Computed values

compound, space group, system, observed, theory, cell volume per atom [Å^3/atom]
HfTaW4, F-43m, -, -, GGA-PBE, 18.0
Hf6NbC4N3, R3m, -2% biaxial strain in the (11-20) plane, -, PET-OMAD-S (machine-learned potential), 11.4
Rb2CuSbCl6, P-3m1, -, -, GGA-PBEsol, 27.1
Sc2Ge2Te5, P-3m1, -, -, DFT-LDA, 27.1
Hf2ZrTi2N5, #44, -, -, PET-OMAD-S (machine-learned potential), 10.7
27R-SiC, #160, under uniaxial strain of +0.8% in the [11-20] direction, "unstrained SiC (27-layer polytype, R3m): volume = 10.34 Å³/atom (diffraction)", PET-MAD-S 1.6 (machine-learned potential), 10.4
Al2NP, #156, -, -, r²SCAN, 14.9
LiAlPI, P63mc, +2% biaxial strain in the (0001) plane, -, PET-MAD-S 1.6 (machine-learned potential), 27.4
LaNi2Sn2, I4/mmm, -, -, PET-OMat-S (machine-learned potential), 21.1
Ta2O5, I4/mmm, -, Ta2O5 (Pmmm): volume = 12.73 Å³/atom (diffraction), GGA-PBE, 18.8
ReFePdNi5, #123, -, -, MACE-MPA-0 (machine-learned potential), 12.2
Ca3CdO4, #123, -, -, SevenNet-l3i5 (machine-learned potential), 14.0